Calculations on rock-salt KCl in Fm-3m with AM05 (remark: without LO-TO splitting) yield a highest optical phonon frequency at Γ of 123 cm⁻¹. In the lab, it shows a highest zone-centre phonon of 145.4 cm⁻¹.
With PET-OMat, harmonic, on a structure that the potential relaxed and DFT didn't, we obtain for cubic spinel zinc gallium oxide (remark: without LO-TO splitting) a highest optical phonon frequency at Γ of 660 cm⁻¹. Measurements on it find a highest zone-centre phonon of 706 cm⁻¹ (powder, Raman).
Calculations on α-sodium tetrathiophosphate with BLYP (remark: without LO-TO splitting) yield a highest optical phonon frequency at Γ of 512 cm⁻¹. In experiments on it, the highest zone-centre phonon is 570 cm⁻¹ (powder, 100 K, Raman).
With MS2, we obtain for KF in Fm-3m (remark: without LO-TO splitting) a highest optical phonon frequency at Γ of 184 cm⁻¹. In the lab, it shows a highest zone-centre phonon of 185.8 cm⁻¹.
Calculations on wittichenite BiCu<sub>3</sub>S<sub>3</sub> with r2SCAN+rVV10 (remark: without LO-TO splitting) yield a highest optical phonon frequency at Γ of 357 cm⁻¹. Experimentally, BiCu3S3 (P212121) has a highest zone-centre phonon of 331 cm⁻¹ (film, Raman).
Calculations on cubic ZrO2 in Fm-3m with revPBE+D3 (remark: without LO-TO splitting) yield a highest optical phonon frequency at Γ of 567 cm⁻¹. In the lab, ZrO2 (monoclinic, P21/c) shows a highest zone-centre phonon of 753 cm⁻¹ (powder, Raman spectroscopy).
Calculations on tetragonal strontium iron arsenide (SrFe<sub>2</sub>As<sub>2</sub>) in I4/mmm, No. 139 with r2SCAN+D4 (remark: without LO-TO splitting) yield a highest optical phonon frequency at Γ of 261 cm⁻¹. In the lab, it shows a highest zone-centre phonon of 264 cm⁻¹ (tetragonal ThCr2Si2 type, 300 K, polarized Raman scattering).
With optB88-vdW, we obtain for 1T-platinum(IV) sulfide (remark: without LO-TO splitting) a highest optical phonon frequency at Γ of 324 cm⁻¹. Experimentally, PtS2 (P-3m1) has a highest zone-centre phonon of 343 cm⁻¹ (film, Raman).
Calculations on monoclinic iron thiophosphate (FePS<sub>3</sub>) in C2/m, No. 12 with BEEF-vdW (remark: without LO-TO splitting) yield a highest optical phonon frequency at Γ of 552 cm⁻¹. In the lab, FePS3 (C2/m) shows a highest zone-centre phonon of 580 cm⁻¹ (at room temperature, by Raman scattering, on a single crystal).
Calculations on alpha-potassium hydrogen fluoride in I4/mcm, No. 140 with PBEsol, harmonic, on the crystal relaxed again in that (remark: without LO-TO splitting) yield a highest optical phonon frequency at Γ of 1573 cm⁻¹. Measurements on it find a highest zone-centre phonon of 1450 cm⁻¹ (infrared absorption between 90 and 293 K).
With r2SCAN+D4, we obtain for α-titanium aluminium carbide 312 (remark: without LO-TO splitting) a highest optical phonon frequency at Γ of 677 cm⁻¹. Measurements on it find a highest zone-centre phonon of 663 cm⁻¹ (by Raman scattering).
Calculations on cubic lithium hydride (LiH) in Fm-3m, No. 225 with HSE06 hybrid DFT (remark: without LO-TO splitting) yield a highest optical phonon frequency at Γ of 607 cm⁻¹. Experimentally, it has a highest zone-centre phonon of 592.4 cm⁻¹.
With SCAN, we obtain for cubic thallous chloride (TlCl) in Pm-3m, No. 221 (remark: without LO-TO splitting) a highest optical phonon frequency at Γ of 48 cm⁻¹. In experiments on it, the zone-centre TO phonon is 63 cm⁻¹ (infrared reflectivity oscillator fit).
Calculations on Ta<sub>4</sub>AlC<sub>3</sub> MAX phase with r2SCAN+D3 (remark: without LO-TO splitting) yield a highest optical phonon frequency at Γ of 724 cm⁻¹. When Ta4AlC3 (P63/mmc) is measured, the highest zone-centre phonon is 685 cm⁻¹ (α, highest Raman-active mode, E1g, Raman spectroscopy).
With PBEsol+U, we obtain for NaCl-type thulium(II) telluride (4f electrons in the valence) (remark: without LO-TO splitting) a highest optical phonon frequency at Γ of 111 cm⁻¹. As measured, TmTe (Fm-3m) has a zone-centre TO phonon of 115 cm⁻¹ (IR reflectivity).
With vdW-DF-cx, we obtain for B1 potassium iodide (remark: without LO-TO splitting) a highest optical phonon frequency at Γ of 101 cm⁻¹. Measurements on KI (Fm-3m) find a highest zone-centre phonon of 101 cm⁻¹ (film, far-infrared transmission).